According to B1WC, Sb₂TeSe₄ in C2/m, No. 12 has a calculated electronic band gap of 1.01 eV.

According to r²SCAN, Co₂Pt₂NiAl₅ in Amm2, No. 38 has a magnetic moment of 0.23 Bohr magnetons per atom.

According to HSE06, Cl substituting for F in LiScTl2F6 in Fm-3m (1 in 18) has a calculated largest eigenvalue gap in the neighborhood of the Fermi level of 5.038 eV and a calculated gap between the highest occupied and lowest unoccupied levels of 5.038 eV.

According to GGA-PBEsol, neutral iridium on the niobium site in NbFeIrAl in F-43m, No. 216 (32-atom simulation cell) has an average outward displacement of the defect's nearest neighbors of 0.006 angstrom and a maximum host-atom displacement of 0.060 angstrom.

According to r²SCAN, a neutral oxygen-site vacancy (site 1 of 3) in NaBiHf₂O₆ in Imm2, No. 44 (30-atom simulation cell) has a maximum host-atom displacement of 0.373 angstrom.

At the RS-DDH level, zinc molybdate in P2/c, No. 13 shows a calculated largest eigenvalue gap in the neighborhood of the Fermi level of 3.859 eV and a calculated gap between the highest occupied and lowest unoccupied levels of 3.859 eV. Measurements on it find an optical gap of 3.17 eV (at an unstated temperature, by optical absorption, on a powder of microcrystals).

According to GGA-PBEsol, a neutral Na vacancy in Na3N in Pm-3m (32-atom cell, N-rich) has an E_f of 2.13 eV.

At the optPBE-vdW level, Co₂ZnSi(110) in P4/mmm, No. 123 (3.8 Å slab) shows an electronic DOS in a window of about ±0.2 eV centered on the Fermi energy of 1.253 states/eV per atom.

According to r²SCAN, chlorine incorporated on the sulfur sublattice (6-fold site) in Ta₃S₄ in P6₃/m, No. 176 (1/16 substitution) has an electronic DOS in a window of about ±0.4 eV centered on the Fermi energy of 0.340 states/eV per atom.

At the r²SCAN level, MgSc₅Cu₆ in Immm, No. 71 shows an electronic DOS in a window of about ±0.4 eV centered on the Fermi energy of 0.638 states/eV per atom.

According to r2SCAN+D4, CaAl₂Te₄(100) in P4/nbm, No. 125 (8.0 Å slab) has a valence band maximum below the vacuum level of 5.99 eV.

According to HSE06, MgScAu₂Si₂(11-20) in P-6m2, No. 187 (6.3 Å slab) has an electronic DOS in a window of about ±0.2 eV centered on the Fermi energy of 0.200 states/eV per atom.